cubic MnFe (No. 221) (-1.5% uniaxial strain along [111]) was studied in MEAM (force field), where its atomic volume equals 11.9 Å3/atom.

trigonal In₂GaTe₂Se (No. 156) was studied in GGA-PBEsol, where its atomic volume equals 26.2 Å3/atom.

Within GGA-PBEsol, hexagonal Mo₂CrN₃ (No. 187) is found to have an atomic volume of 9.3 Å3/atom.

Within GFN1-xTB (tight binding), tetragonal In₅P₄As (No. 82) is found to have an atomic volume of 26.9 Å3/atom.

trigonal AuCuSn₂ (No. 156) was studied in GGA-PBE, where its atomic volume equals 21.5 Å3/atom.

Within GGA-PBE, tetragonal CaNbO₂S (No. 123) is found to have an atomic volume of 16.2 Å3/atom.

Sr6SiGeO2 (Imm2) was studied in GGA-PBEsol, where its atomic volume equals 25.1 Å3/atom.

tetragonal TiVO₄ (No. 119) was studied in DFT-LDA, where its atomic volume equals 10.6 Å3/atom.

TaVN2 (P3m1) was studied in PET-OMat-S (machine-learned potential), where its atomic volume equals 12.1 Å3/atom.

Within GGA-PBEsol, tetragonal TiO₂ (No. 137) is found to have an atomic volume of 9.7 Å3/atom. In experiments on TiO2 (P42/mnm), the volume is 10.41 Å³/atom (diffraction).

CoTi2P2Cl2 (Cm) was studied in PET-OMat-S (machine-learned potential), where its atomic volume equals 18.7 Å3/atom.

tetragonal Pb₂SnS₂Te (No. 107) was studied in PET-OMAD-S (machine-learned potential), where its atomic volume equals 28.9 Å3/atom.

SnGeSiO6 (P2) was studied in GGA-PBE, where its atomic volume equals 17.8 Å3/atom.

monoclinic MgPbGe₂N₄ (No. 8) (at 5 GPa) was studied in GGA-PBE, where its atomic volume equals 13.7 Å3/atom.

tetragonal Ba₃GeO₅ (No. 140) (+1.5% biaxial strain in the (001) plane) was studied in PET-OMat-S (machine-learned potential), where its atomic volume equals 18.3 Å3/atom.

Within DFT-LDA, GeSiO4 (Cmmm) is found to have an atomic volume of 8.4 Å3/atom.